Simulation summary

A 2D sheet of TiTaS2Te2 (-2% in-plane biaxial strain) was studied in LDA, where its average DOS within approximately ±0.2 eV of the Fermi level equals 0.609 states/eV per atom, its elastic strain energy equals 7.713 meV atom⁻¹ and its mean normal membrane stress (tension positive) equals -1.828 N/m.
tetragonal Li3SeS2 (P4/mmm) was studied in PW91, where its average DOS within approximately ±0.2 eV of the Fermi level equals 0.312 states/eV per atom.
B2 ruthenium aluminide (Pm-3m) was studied in r²SCAN, where its average DOS within approximately ±0.2 eV of the Fermi level equals 0.759 states/eV per atom, its ⟨vF⟩ equals 5.806 10⁵ m/s, its Drude plasma energy ħω_p averaged over directions equals 8.020 eV and its orientationally averaged ρλ figure of merit equals 5.545 10⁻¹⁶ Ω m².
ScZrRu3Ni3 (P-4m2) was studied in r²SCAN, where its average DOS within approximately ±0.2 eV of the Fermi level equals 0.923 states/eV per atom.
monoclinic AuCr2MnO4 (C2/m) was studied in PBE (remark: doubtful), where its average DOS within approximately ±0.2 eV of the Fermi level equals 0.167 states/eV per atom and its spin polarization near the Fermi level equals -82.39 %.
Within PBEsol, monoclinic TiTa2Nb2N5 (C2/m) (under biaxial strain of +3% in the (010) plane, other dimensions fixed) is found to have an average DOS within approximately ±0.2 eV of the Fermi level of 0.375 states/eV per atom, an elastic strain energy of 41.29 meV atom⁻¹ and a direction-averaged in-plane stress σip (positive for tension) of 19.50 GPa.
Within LDA, rock-salt HfN (Fm-3m) (-3% biaxial strain in the (001) plane) is found to have an average DOS within approximately ±0.2 eV of the Fermi level of 0.277 states/eV per atom, a ⟨vF⟩ of 11.46 10⁵ m/s, an elastic strain energy of 54.53 meV atom⁻¹ and a direction-averaged in-plane stress σip (positive for tension) of -28.12 GPa.
WC-type vanadium nitride (ε_[1-100] = +3%, uniaxial) was studied in rSCAN, where its average DOS within approximately ±0.2 eV of the Fermi level equals 0.114 states/eV per atom.
B27 titanium monosilicide was studied in PBEsol, where its average DOS within approximately ±0.2 eV of the Fermi level equals 0.297 states/eV per atom.
Within PBEsol, hexagonal IrCo3 (P-6m2) (under biaxial strain of +2% in the (0001) plane, other dimensions fixed) is found to have an average DOS within approximately ±0.2 eV of the Fermi level of 1.254 states/eV per atom, a ⟨vF⟩ of 2.611 10⁵ m/s, a spin polarization near the Fermi level of -9.61 %, a highest spin moment of any atom of 1.705 μ_B, an elastic strain energy of 17.62 meV atom⁻¹ and a direction-averaged in-plane stress σip (positive for tension) of 11.67 GPa.
rhombohedral ordered Ge0.125Si0.875 (R3) (-1.5% isotropic strain within the (0001) plane) was studied in PBEsol, where its average DOS within approximately ±0.2 eV of the Fermi level equals 0.136 states/eV per atom, its elastic strain energy equals 4.786 meV atom⁻¹ and its direction-averaged in-plane stress σip (positive for tension) equals -2.846 GPa.
Experimentally, AuZn (Pm-3m) has a C11 of 147.4 GPa (single crystal, experiment) and a C12 of 126.3 GPa (single crystal, ultrasonic pulse echo). Within PBE, B2 AuZn (Pm-3m) is found to have an average DOS within approximately ±0.2 eV of the Fermi level of 0.237 states/eV per atom, a ⟨vF⟩ of 14.88 10⁵ m/s, a GH of 19.07 GPa, a modulus of elasticity (Hill average) of 54.31 GPa, an elastic constant C11 of 124.3 GPa and an elastic constant C12 of 116.7 GPa.
rhombohedral ordered Hf0.5Zr0.5Se2 (R-3m) (under biaxial strain of +3% in the (0001) plane, other dimensions fixed) was studied in PBEsol, where its average DOS within approximately ±0.2 eV of the Fermi level equals 0.293 states/eV per atom, its elastic strain energy equals 26.80 meV atom⁻¹ and its direction-averaged in-plane stress σip (positive for tension) equals 6.393 GPa.
rhombohedral CuBiTe2 (R3m) was studied in PBE+D3(BJ), where its average DOS within approximately ±0.2 eV of the Fermi level equals 0.299 states/eV per atom.
Within PBE, rhombohedral CoAuSi4 (R-3m) (+0.8% isotropic strain within the (10-10) plane) is found to have an average DOS within approximately ±0.2 eV of the Fermi level of 0.368 states/eV per atom, an elastic strain energy of 1.127 meV atom⁻¹ and a direction-averaged in-plane stress σip (positive for tension) of 1.449 GPa.
SnBeTe2 (R-3m) (at 3 GPa) was studied in r²SCAN+D3(BJ), where its average DOS within approximately ±0.2 eV of the Fermi level equals 0.242 states/eV per atom and its ⟨vF⟩ equals 7.588 10⁵ m/s.